{"compound": "intermetallic MnFe2Co3", "space_group": "P4/mmm", "system": "-1.2% (110) biaxial strain", "method": "hybrid DFT (HSE06)", "V/N [Å³ per atom]": 11.7}
{"compound": "Ba4Tl3InSb4 (barium thallium indium antimonide)", "space_group": "Cm", "method": "DFT (r2SCAN)", "V/N [Å³ per atom]": 38.8}
{"compound": "intermetallic LiY4Zn2Al", "space_group": "R-3m", "method": "hybrid DFT (HSE06)", "V/N [Å³ per atom]": 23.8}
{"compound": "intermetallic SrNiAuCd", "space_group": "R3m", "method": "DFT-PBEsol", "V/N [Å³ per atom]": 22.8}
{"compound": "Y4AsP2Se", "space_group": "P2/m", "system": "+1.5% (001) biaxial strain", "method": "rev-vdW-DF2", "V/N [Å³ per atom]": 23.7}
{"compound": "Ag2CdGeSe3Te", "space_group": "Cm", "method": "PET-OMat-S (machine-learned potential)", "V/N [Å³ per atom]": 28.7}
{"compound": "La2CuSi (lanthanum copper silicide)", "space_group": "Pmmm", "method": "optB88-vdW", "V/N [Å³ per atom]": 24.9}
{"compound": "VRuAs (vanadium ruthenium arsenide)", "space_group": "F-43m", "method": "MS2", "V/N [Å³ per atom]": 15.8}
{"compound": "Mo2GaC (molybdenum gallium carbide)", "space_group": "R3m", "method": "DFT-PBEsol", "V/N [Å³ per atom]": 12.9}
{"compound": "Sc2ZrZn", "space_group": "P4/mmm", "method": "PET-OMat-S (machine-learned potential)", "V/N [Å³ per atom]": 21.3}
{"compound": "ScSnTe", "space_group": "P4/nmm", "method": "r2SCAN-L", "V/N [Å³ per atom]": 25.3}
{"compound": "Cd4Hg2S3Te3", "space_group": "Cm", "method": "DFT-PBEsol", "V/N [Å³ per atom]": 29.3}
{"compound": "CsBrF2", "space_group": "R-3m", "method": "DFT-PBEsol", "V/N [Å³ per atom]": 23.1}
{"compound": "YRh4P3 (yttrium rhodium phosphide)", "space_group": "P4/mmm", "method": "DFT (LDA)", "V/N [Å³ per atom]": 14.4}
{"compound": "ordered LaAl0.5In0.5O3", "space_group": "R-3", "method": "DFT (LDA)", "V/N [Å³ per atom]": 12.0}
{"compound": "Sr2Sb2O2S3", "space_group": "C2/m", "system": "-1.2% (001) biaxial strain", "method": "MACE-MPA-0 (machine-learned potential)", "V/N [Å³ per atom]": 22.2}
{"compound": "BaAg3Si", "space_group": "R3m", "method": "PET-MAD-S 1.6 (machine-learned potential)", "V/N [Å³ per atom]": 23.9}
{"compound": "Cd6SSeTe4", "space_group": "P3m1", "method": "r2SCAN+D3(BJ)-ATM", "V/N [Å³ per atom]": 32.0}
{"compound": "BaSrMg2SeS3", "space_group": "Pmm2", "method": "DFT-PBEsol", "V/N [Å³ per atom]": 24.5}
{"compound": "SrCaHgF6 (strontium calcium mercury fluoride)", "space_group": "Imm2", "method": "DFT (r2SCAN)", "V/N [Å³ per atom]": 14.6}
{"compound": "Nb2MoZn", "space_group": "P4/mmm", "system": "-2.25% uniaxial strain along [110]", "method": "DFT (r2SCAN)", "V/N [Å³ per atom]": 16.3}
{"compound": "VMoSb4 (vanadium molybdenum antimonide)", "space_group": "Cm", "method": "PET-OMAD-S (machine-learned potential)", "V/N [Å³ per atom]": 20.5}
{"compound": "Al3GaN4", "space_group": "Amm2", "method": "hybrid DFT (HSE06)", "V/N [Å³ per atom]": 11.1}
{"compound": "ordered RaMg2Se1.5S1.5", "space_group": "C2", "method": "PET-MAD-S 1.6 (machine-learned potential)", "V/N [Å³ per atom]": 25.8}
{"compound": "intermetallic AuZnAl4", "space_group": "I41/amd", "method": "r2SCAN+rVV10", "V/N [Å³ per atom]": 17.5}
{"compound": "ε-elemental iron", "measured": "Fe (Im-3m): volume = 11.78 Å³/atom (diffraction)", "method": "hybrid DFT (HSE06)", "V/N [Å³ per atom]": 9.6}
{"compound": "silver(III) fluoride (AgF3)", "space_group": "R-3c", "method": "DFT (r2SCAN)", "remark": "doubtful", "V/N [Å³ per atom]": 16.6}
{"compound": "CdCu6In", "space_group": "P-6m2", "method": "DFT (r2SCAN)", "V/N [Å³ per atom]": 13.7}
{"compound": "VTaC2 (vanadium tantalum carbide)", "space_group": "P4mm", "method": "BEEF-vdW", "V/N [Å³ per atom]": 10.3}
{"compound": "Mg2ZrN2 (magnesium zirconium nitride)", "space_group": "P-3m1", "system": "-2% uniaxial deformation along [0001]", "method": "DFT (r2SCAN)", "V/N [Å³ per atom]": 13.5}
{"compound": "AgRhSe2", "space_group": "R-3m", "method": "SCAN", "V/N [Å³ per atom]": 19.2}
{"compound": "ordered HgSe0.5Te0.5", "space_group": "P3m1", "method": "DFT-PBEsol", "V/N [Å³ per atom]": 31.7}